First-principles data

crystal & space group & lab value & functional & remark & ΔH_f [eV/atom] \\
\hline
orthorhombic Ag₈SiS₆ & - & - & revPBE+D3 & it relaxed far from the starting structure & -0.20 \\
K₄Nb₂S₁₁ & Pca2₁ & - & r2SCAN+rVV10 & - & -1.08 \\
Cu₂Sb & P4/nmm & formation enthalpy = -11.7 kJ/mol, or -0.0404 eV/atom (298 K) & PET-OMat (a learned potential that was trained on PBE), at its own relaxed structure and not DFT's & - & 0.01 \\
rhombohedral CsGeI₃ & - & - & optB86b-vdW & - & -0.87 \\
D024 ZrPd3 & P63/mmc & formation enthalpy = -338 kJ/mol & BLYP & - & -0.81 \\
α-Mg₂SiO₄ & - & formation enthalpy = -2173 kJ/mol (forsterite, 298.15 K) & vdW-DF2 & - & -3.11 \\
AuCu3-type YbIn₃ & - & - & PBE0 & - & -0.38 \\
delta-NbNi₃ & - & formation enthalpy = -130 kJ/mol (give or take 0.049, by calorimetry) & AM05 & - & -0.33 \\
beta-FeSO₄ & - & FeSO4 (Cmcm): formation enthalpy = -928.85 kJ/mol, or -1.6045 eV/atom (298 K) & vdW-DF2 & - & -1.28 \\
tetragonal Heusler Rh₂FeSn & - & - & optB88-vdW & - & -0.25 \\
AlV4S8 & F-43m & - & BEEF-vdW & - & -1.00 \\
L21 Pd₂HfAl & - & - & SCAN & - & -0.92 \\
IrO2 & P42/mnm & formation enthalpy = -240.16 kJ/mol (298 K) & LDA & - & -1.17 \\
Lu₅Si₃ & P6₃/mcm & - & BEEF-vdW & - & -0.67 \\
alpha-NbO2 & I41/a & formation enthalpy = -796 kJ/mol (298 K, thermochemical tables) & SCAN & - & -2.81 \\
C15 LuFe₂ & - & - & vdW-DF-cx & - & -0.19 \\